DFT results

Formula & Symmetry & System & experiment & Method & Remark & E$_{vac}$ − E$_{VBM}$ [eV] \\
\hline
ordered Mg$_{0.25}$Zn$_{0.75}$O & P3m1 & (11-20) face, d$_{slab}$ = 6.5 Å & - & PBE+D3(BJ) & - & 5.83 \\
AlBN$_{2}$ & P3m1 & (11-20) face, d$_{slab}$ = 7.1 Å & - & WC & - & 5.02 \\
Ba2TiO4 & I4/mmm & (001) surface, 13.5 Å film & - & PBE & - & 3.24 \\
BiSb$_{3}$Se$_{2}$Te$_{4}$ & Pm & two-dimensional structure, 1L nanosheet & - & HSE06@PBE & - & 5.13 \\
AlH$_{3}$ & Pnnm & (010) face, d$_{slab}$ = 11.0 Å & - & PBEsol & - & 6.19 \\
ordered In$_{0.5}$Ga$_{0.5}$TlSe$_{2}$ & P2/m & (110) face, d$_{slab}$ = 17.0 Å & - & PBE & - & 4.62 \\
Sb2Se3 & Pnma & sheet, 2 layers & Sb2Se3 (orthorhombic, Pbnm setting, Pnma): ionisation energy = 5.13 eV ((100) face, XPS valence band edge and secondary electron cut-off) & PBE+D3(BJ) & - & 4.96 \\
zinc-blende GaAs & - & (110) face, d$_{slab}$ = 16.3 Å & ionisation energy = 5.47 eV (single crystal, (110) face, cleaved surface, photoelectric yield spectra) & PBEsol & - & 4.85 \\
ferroelectric NaNO$_{2}$ & - & (010) face, d$_{slab}$ = 8.1 Å & - & PBE & - & 6.23 \\
SnBiSbTe$_{4}$ & R3m & two-dimensional structure, 1L nanosheet & - & rev-vdW-DF2 & - & 5.17 \\
BiInS$_{3}$ & - & two-dimensional structure & - & LDA & doubtful & 6.41 \\
rutile TiO$_{2}$ & - & (001) face, d$_{slab}$ = 4.4 Å & ionisation energy = 7.36 eV (single crystal, (001) face, photoelectron spectroscopy) & HSE06 & - & 6.33 \\